Formula  Symmetry  System  observed  Theory  Result
RbVCl3  P6_3/mmc  -  -  HSE06  theoretical band gap 4.37 eV
LuCu3Fe4O12  Im-3  -  -  PBE  magnetic moment 0.52 μB/atom
BaAlPH2  Pnma  -  -  a learned potential, on a structure that the potential relaxed and DFT didn't  volume by a learned potential, on a structure that it relaxed and DFT didn't 22.45 Å³ per atom; formation energy by a learned potential, on a structure that it relaxed and DFT didn't -0.664 eV per atom; energy above rivals by a learned potential, on a structure that it relaxed and DFT didn't 65 meV per atom
RbAl2AsO6  P-31m  -  -  HSE06  theoretical least direct gap 6.34 eV
LuBeSi  P6_3/mmc  -  -  PBE  volume 16.3 Å³/atom
Be3N2  R3m  -  Be3N2 (Ia-3): density 2.7 g/cm³ (298 K)  r2SCAN+rVV10  density 2.71 g/cm³; energy above competing phases 53 meV/atom; cohesive energy 5.46 eV/atom
NaTl3Be2F8  P-3m1  -  -  HSE06  theoretical least direct gap 5.28 eV
Pt3P4S4  R3  -  -  HSE06  magnetic moment 0.00 μB/atom
MgMnFeOsO6  R3  -  -  r2SCAN  magnetisation μ0M in r2SCAN 0.33 T
CsAg5Te3  P4_2/mnm  -  -  r2SCAN+rVV10  magnetic moment 0.00 μB/atom
BaCaSn  P4/nmm  -  -  HSE06  theoretical least direct gap 0.65 eV
SiHS  Fdd2  -  -  r2SCAN  magnetic moment 0.00 μB/atom
Fe3CrO6  P-1  -  -  r2SCAN+U  volume 10.0 Å³/atom
Ba2AlH7  C2/c  gap: G0W0, wavelength: 589, thickness: 500  -  r2SCAN  theoretical Kane energy of the transition across the least direct gap 0.46 eV
cinnabar (HgS)  -  -  band gap 2.0 eV  r2SCAN+D4  theoretical band gap 1.78 eV
GdPt2Al  Pnma  -  -  r2SCAN  density 12.91 g/cm³; energy above competing phases 27 meV/atom; cohesive energy 5.94 eV/atom; states at Fermi level 0.44 per eV per atom
Hg5Al2Cl8  P-1  -  -  r2SCAN+D4  volume 28.6 Å³/atom
CsHg3SbO6  R-3  -  -  r2SCAN+rVV10  bulk modulus 35 GPa
Na5NiS4  I-42m  -  -  r2SCAN+rVV10  largest atomic moment 1.62 μB; magnetisation 0.00 T; lead of parallel spins over the best other order -16 meV per magnetic atom
Rb3TmF6  Fm-3m  -  -  r2SCAN  density 4.20 g/cm³; energy above competing phases 49 meV/atom
KNdTiO4  P4/nmm  -  -  r2SCAN+rVV10  bulk modulus 111 GPa
Sr2CoFeO6  I4/mmm  -  -  r2SCAN  theoretical band gap 0.00 eV
Ho3Au3Sb4  I-43d  -  -  PBE  formation energy -0.81 eV/atom
Cs3Co2TaO8  P-3m1  -  -  r2SCAN+U  volume 17.8 Å³/atom
ReP2H8I6  Fm-3m  -  -  r2SCAN+rVV10  volume 22.6 Å³/atom
Ho5In3  P4/mbm  -  -  r2SCAN  volume 28.2 Å³/atom
CaCuSi  Imm2  -  -  r2SCAN  volume 18.2 Å³/atom
LiTl2InF6  Fm-3m  -  -  HSE06  theoretical least direct gap 5.07 eV
CsLi2Ba2MgF9  P6_3/mmc  compare: mixture  -  PBEsol against the same mixture  energy in PBEsol above the mixture of its competing phases 24 meV per atom
La3Cu3Sb4  I-43d  -  -  PBE  density 7.47 g/cm³; energy above competing phases -37 meV/atom; cohesive energy 4.24 eV/atom
Y3Mn2Se2  R-3m  -  -  LDA  formation energy -1.09 eV/atom
LiCoPO4  Pnma  -  saturation moment per atom 0.5143 μB (olivine, orthorhombic, along b, pulsed-field magnetization)  r2SCANh  magnetic moment 0.00 μB/atom